First-principles data

In2Si2O7 [Fd-3m], Ir substituting for In, 1 in 8; HSE; substitution energy 3.41 eV
Cu2ZnSiS4 [Fmm2]; HSE; volume 18.3 Å³/atom; vs experiment: Cu2ZnSiS4 (Pmn21): volume = 18.26 Å³/atom (296 K, diffraction)
AuCoO2 [P63/mmc]; r²SCAN; volume 10.9 Å³/atom
VRh2Pt [Ama2], (100) surface, 8.6 Å film; HSE (remark: doubtful: it includes the strain energy of another functional's geometry); surface energy 2.31 J/m2
CaCuAl [Pnma], (100) surface, 3.5 Å film; r²SCAN; work function 3.08 eV
Ca3Pt2Rh2Ge4 [C2/m]; MS-B86bl; density of states within about 0.4 eV of the Fermi level 0.385 states/eV per atom
VRh6Al [P4/mmm]; AM05; density of states within about 0.4 eV of the Fermi level 0.855 states/eV per atom
Ba2CdZnO2S2 [P3m1]; PBEsol+D3(BJ) (remark: doubtful: it includes the strain energy of another functional's geometry); energy of formation -1.92 eV/atom
Fe2CoGe [F-43m]; MACE-MPA-0 (machine-learned potential); shear modulus (Hill average) 79.00 GPa; Young's modulus (Hill average) 210.2 GPa; elastic constant C11 258.9 GPa; elastic constant C12 180.1 GPa; elastic constant C44 125.4 GPa; Poisson's ratio (Hill average) 0.330
Mn2FeSn [F-43m], (110) surface, 4.2 Å film; r²SCAN; mean distance to the nearest neighbour 2.686 Å; distance between the film's outermost nuclei 3.114 Å; shortest distance between two atoms 2.662 Å
barium iron niobate [Fm-3m], substitutional N impurity at the O site, 1/24 substitution; HSE (remark: not the ground state; doubtful: it includes the strain energy of another functional's geometry); substitution energy 5.48 eV
HfS3 [P21/m], Zr substituting for Hf, 1 in 12; optB88-vdW (remark: doubtful: it includes the strain energy of another functional's geometry); substitution energy -0.14 eV